Computed values

Task: estimate the PBEsol result for R-Nb2O5 in C2/m.
Answer: lattice constant a 12.87 Å, lattice constant b 3.820 Å, lattice constant c 3.958 Å, density 4.537 g/cm³, mean distance to the nearest neighbour 1.859 Å and β of the conventional cell 90.66 °
In experiments on Nb2O5 (phase not stated), the density is 4.55 g/cm³.

Q: What does r2SCAN give for monoclinic CaC2N2Se2 in C2/c (+3.6% uniaxial strain along [010], other dimensions held)?
A: The lowest optical phonon at the zone centre (negative if imaginary) is 46.32 cm⁻¹.

Task: estimate the PBEsol+D3(BJ) result for Au2PSe4 in I-42m (remark: doubtful: it includes the strain energy of another functional's geometry).
Answer: energy of formation 0.16 eV per atom

Task: estimate the r2SCAN result for orthorhombic RhAuAg4 in Pmmm.
Answer: bulk modulus 126 GPa

Q: What does HSE06 give for KGdTe2 in R-3m?
A: The lowest optical phonon at the zone centre (negative if imaginary) is 84.67 cm⁻¹.

Task: estimate the r2SCAN+rVV10 result for triclinic Ge4S7O in P1.
Answer: hole mass (harmonic mean over directions) 0.727 m_e and energy of mixing from GeO2 and GeS2 in the P41212 structure 31.48 meV/atom

Task: estimate the rigid-ion Morse (force field) result for delafossite CuAlO2 in R-3m (+1.5% biaxial strain in the (10-10) plane, other dimensions held) (remark: without LO-TO splitting).
Answer: top optical phonon 883 cm⁻¹
Experiment gives unstrained CuAlO2 (delafossite, R-3m) a highest zone-centre phonon of 767 cm⁻¹ (powder, Raman spectroscopy).

Q: What does SevenNet-l3i5 (machine-learned potential) give for orthorhombic ordered LaIn0.5Ga1.5Al2 in Amm2?
A: The lowest optical phonon at the zone centre (negative if imaginary) is 38.76 cm⁻¹.